Calculated properties

Compound, Symmetry, Case, Functional, Remark, Result, expt.
MgHg5Se4Te2, P3m1, -, DFT-LDA, -, heat of formation -0.31 eV atom⁻¹, -
InGa5As3Sb3, P3m1, "+2.4% biaxial strain in the (0001) plane, other dimensions held", r2SCAN meta-GGA, -, mean nearest-neighbour (NN) spacing 2.589 Å; shortest In–neighbor distance in the first coordination shell 2.662 Å; largest In–ligand distance in the first coordination shell 2.667 Å, -
CsAgS, P-6m2, -, r2SCAN meta-GGA, -, heat of formation -0.79 eV atom⁻¹, -
Cd2HgBe2Te5, R3m, -, HSE06 hybrid DFT, -, density 6.000 g cm⁻³; mean nearest-neighbour (NN) spacing 2.605 Å; length of lattice vector a 4.353 Å; c 54.72 Å; average first-shell bond length around the Te site 2.661 Å, -
Ca2La4CoNi3, Cm, "+2% biaxial strain in the (001) plane, other dimensions held", r²SCAN+SOC, -, electronic DOS in a window of about ±0.2 eV centered on the Fermi energy 0.851 states/eV per atom; strain energy 6.551 meV/atom; average in-plane stress (tensile positive) 1.886 GPa, -
Ag2TeI4, I4/m, +1.6% biaxial strain in the (100) plane, DFT (PBEsol), -, strain energy 1.516 meV/atom; average in-plane stress (tensile positive) 0.425 GPa, -
BaSrCo2Ga2Sn4, Amm2, on the lattice of BaSrPt2Ga2Sn4, PET-OMat-S (machine-learned potential), -, lowest optical-branch frequency at the BZ center (negative for an imaginary mode) 46.74 cm-1, -
BaSrMnTeO6, F-43m, -, HSE06 hybrid DFT, not the ground state, maximum zone-centre vibrational frequency of the computational cell 744.0 cm-1; maximum site-projected spin moment 4.405 μB, -
Pb2MgN6C6O6, R-3, on the lattice of Ba2MgN6C6O6, HSE06 hybrid DFT, without LO-TO splitting, highest-frequency Γ mode without LO–TO splitting 1570 cm-1, -
Mg2Cd4SeS3Te2, P1, -, DFT (PBEsol), -, average distance from Se to its 4 nearest neighbors 2.618 Å, -
Ti3O, R-3c, -, HSE06 hybrid DFT, -, electronic DOS in a window of about ±0.2 eV centered on the Fermi energy 0.297 states/eV per atom, -
TiNbZn2, P4/mmm, -2% uniaxial strain along [100], WC, -, calculated band-gap energy 0.00 eV, -
Mg2GeO4, Fd-3m, -, r2SCAN meta-GGA, -, heat of formation -2.62 eV atom⁻¹, -
Ag2MgSnCl6, R3, -, r²SCAN+SOC, -, calculated band-gap energy 3.41 eV, -
beta-HgS, F-43m, +1% uniaxial strain along [001], HSEsol, -, atomic volume 25.2 Å³/atom, unstrained HgS (F-43m): volume = 25.05 Å³/atom (diffraction)
Ag2HgSiS4, Pmn2_1, -, r2SCAN meta-GGA, -, calculated minimum vertical band gap 0.942 eV, -
TiMnRhGe, F-43m, -0.8% biaxial strain in the (001) plane, MACE-MPA-0 (machine-learned potential), without LO-TO splitting, highest-frequency Γ mode without LO–TO splitting 248 cm-1, -
Mg2ScTaO6, R3, +0.75% biaxial strain in the (0001) plane, MACE-MPA-0 (machine-learned potential), -, atomic volume 11.5 Å³/atom, -
ZrAlC2, P4/mmm, -, SevenNet-0 (machine-learned potential), -, VRH shear modulus G 108.5 GPa; E_Hill 273.2 GPa; elastic constant C11 335.1 GPa; elastic constant C12 91.07 GPa; elastic constant C13 124.4 GPa; elastic constant C33 358.8 GPa, -
antifluorite Na2S, -, -, PET-MAD-S 1.6+D3(BJ) (machine-learned potential), -, lattice thermal conductivity (κxx + κyy + κzz)/3 at room temperature 9.223 W m⁻¹ K⁻¹; average lattice thermal conductivity of the isotopically pure crystal at room temperature 9.262 W m⁻¹ K⁻¹, -
ZnAl2Se4, I-42m, "+2% biaxial strain in the (110) plane, other dimensions held", PET-MAD-S 1.6+D3(BJ) (machine-learned potential), -, lowest optical-branch frequency at the BZ center (negative for an imaginary mode) 91.94 cm-1, -
Ca2YS3, P-3m1, -, DFT-LDA, -, electronic DOS in a window of about ±0.2 eV centered on the Fermi energy 0.209 states/eV per atom, -
Li2CaMgBr4Cl2, P1, -1% uniaxial strain along [010], PET-MAD-S 1.6+D3(BJ) (machine-learned potential), -, atomic volume 24.0 Å³/atom, -
La2Ag2O5, C2/m, at 2 GPa, PET-OMAD-S (machine-learned potential), -, atomic volume 14.7 Å³/atom, -
RuO4, I-42m, at 1.5 GPa, r²SCAN+D3(BJ), -, lowest optical-branch frequency at the BZ center (negative for an imaginary mode) 126.7 cm-1, -
Li3LuBr6, R3, -, DFT (PBEsol), -, mh* (harmonic average over directions) 0.886 mₑ; VRH shear modulus G 12.19 GPa; E_Hill 31.36 GPa; elastic constant C11 39.83 GPa; elastic constant C12 15.97 GPa, -
BaLaBS4, C2/m, -, r2SCAN meta-GGA, -, atomic volume 24.7 Å³/atom, -
TaNb3C2P2, P3m1, -, PET-MAD-S 1.6 (machine-learned potential), -, bulk modulus 207 GPa, -
RuCuAl2, R3m, -, r2SCAN meta-GGA, -, electron-phonon resistivity at 300 K 23.3 μΩ·cm, -
Si7Ge9, P3m1, +1.6% uniaxial strain along [0001], Tersoff (force field), -, lowest optical-branch frequency at the BZ center (negative for an imaginary mode) 44.39 cm-1, -
HfZrN2, P6_3/mmc, -, PET-MAD-S 1.6 (machine-learned potential), -, bulk modulus 217 GPa, -
Mn3Co4Ge2, P-3m1, -, DFT (PBEsol), -, net spin moment 1.39 μ_B/atom, -